DFT results

We ran r2SCAN on tetragonal InTe and found that its lattice constant a is 8.599 angstrom, its c lattice constant is 7.208 angstrom, its crystallographic density D<sub>x</sub> is 6.042 g/cm^3, its avg. NN distance r<sub>NN</sub> is 3.024 angstrom and its avg. distance from In to its 4 NNs is 3.225 angstrom. Experimentally, it has a = 8.437, c = 7.139 Å (TlSe type, tetragonal) and a density of 6.29 g/cm³ (tetragonal).

When CsIrTe2 in P-3m1 is calculated with PBEsol, the c<sub>33</sub> is 72.08 GPa, the c<sub>44</sub> is 24.81 GPa, the Voigt-Reuss-Hill Poisson ratio ν<sub>VRH</sub> is 0.262, the longitudinal sound velocity v<sub>l</sub> (polycrystalline) is 3.338 km/s, the transverse elastic wave velocity in the polycrystal is 1.896 km/s and the Debye temperature Θ<sub>D</sub> from the average sound velocity is 201.5 K.

We ran PBEsol on Ni<sub>2</sub>TiZrGe<sub>4</sub> in P4mm, No. 99 (5 GPa) (remark: without LO-TO splitting) and found that its highest phonon wavenumber at q = 0 (without LO–TO splitting) is 291 cm^-1.

When Hg<sub>3</sub>Te<sub>2</sub>I<sub>2</sub> in I2<sub>1</sub>3, No. 199 is calculated with rSCAN, the calculated smallest direct gap is 2.029 eV. Measurements on Hg3Te2I2 (C2/c) find a band gap of 1.93 eV.

We ran HISS on TaNa<sub>2</sub>FrO<sub>4</sub> in I-42m, No. 121 and found that its calculated smallest direct gap is 5.642 eV, its arithmetic mean of the Voigt and Reuss shear moduli is 18.81 GPa, its polycrystalline Young's modulus (Hill) is 48.97 GPa, its c<sub>11</sub> is 79.65 GPa, its c<sub>12</sub> is 34.06 GPa and its c<sub>13</sub> is 24.64 GPa.

We ran r2SCAN on RbLi2F3 in Immm and found that its ε<sub>s</sub> is 7.6.

We ran PBEsol on Au<sub>2</sub>Pb<sub>5</sub>O<sub>8</sub> in I4/mmm, No. 139 and found that its atomic volume is 15.6 Å^3/atom.

When WIn<sub>6</sub>O<sub>12</sub> in R-3, No. 148 (+3% isotropic strain within the (0001) plane) is calculated with r2SCAN (remark: without LO-TO splitting), the highest phonon wavenumber at q = 0 (without LO–TO splitting) is 815 cm^-1.

When Be<sub>2</sub>Cd<sub>3</sub>SeTe<sub>4</sub> in I-4m2, No. 119 is calculated with PBEsol, the formation energy is -0.35 eV per atom.

When VZrSe<sub>3</sub>Te in P3m1, No. 156 is calculated with r2SCAN+rVV10, the crystallographic density D<sub>x</sub> is 5.684 g/cm^3, the avg. NN distance r<sub>NN</sub> is 2.633 angstrom, the lattice constant a is 3.692 angstrom, the c lattice constant is 12.54 angstrom and the mean distance between the vanadium site and the 6 closest atoms is 2.638 angstrom.

We ran r2SCAN on FeSr<sub>2</sub>O<sub>3</sub> in Immm, No. 71 (remark: doubtful) and found that its atomic volume is 15.0 Å^3/atom.

When Cd7Sn in Fm-3m (on the lattice of Ag7Sn) is calculated with MACE-MPA-0 (machine-learned potential), the lowest Γ-point phonon frequency excluding acoustic modes (imaginary reported as negative) is 59.03 cm^-1.

We ran WC on TaZn<sub>4</sub>PN<sub>6</sub> in Cm, No. 8 (remark: doubtful: it includes the strain energy of another functional's geometry) and found that its formation energy is -0.50 eV per atom.

We ran r2SCAN on CdCu<sub>2</sub>SiSTe<sub>3</sub> in Cm, No. 8 (remark: doubtful) and found that its average electron effective mass is 0.24 m_e.

When TaNbPd2 in P4/mmm is calculated with vdW-DF-cx, the calculated energy band gap is 0.00 eV.

We ran r2SCAN on K2YO6I in Fm-3m (+1% biaxial strain in the (001) plane) (remark: without LO-TO splitting) and found that its highest phonon wavenumber at q = 0 (without LO–TO splitting) is 781 cm^-1.

We ran r2SCAN on Mn<sub>3</sub>Si in Fm-3m, No. 225 ([001] axis strained uniaxially by -2.4%) (remark: doubtful) and found that its total energy per atom referenced to zero strain is 4.928 meV atom⁻¹ and its stress along the uniaxial loading direction (positive for tension) is -6.160 GPa.

When SnIn<sub>3</sub>Ca<sub>2</sub> in Cm, No. 8 is calculated with r2SCAN, the atomic volume is 27.7 Å^3/atom.

We ran r2SCAN+D3(BJ)-ATM on Be<sub>3</sub>Cd<sub>3</sub>S<sub>2</sub>Se<sub>4</sub> in P3m1, No. 156 and found that its atomic volume is 21.4 Å^3/atom.

When SnPbGeTe3 in Cc is calculated with PBEsol (remark: doubtful), the hole effective mass (harmonic mean over directions) is 0.142 m_e.

We ran r2SCAN on ZnAl2O4 in Cmcm and found that its atomic volume is 8.6 Å^3/atom. Experimentally, ZnAl2O4 (Fd-3m) has a volume of 9.46 Å³/atom (diffraction).

When SnP in C2/m, No. 12 is calculated with SCAN+rVV10, the atomic volume is 25.6 Å^3/atom.

When ZnNiY<sub>2</sub> in Amm2, No. 38 is calculated with HISS (remark: without LO-TO splitting), the highest phonon wavenumber at q = 0 (without LO–TO splitting) is 195 cm^-1.

When Pb<sub>2</sub>CaSrTeSeS<sub>2</sub> in Pm, No. 6 is calculated with HSEsol, the calculated energy band gap is 2.08 eV.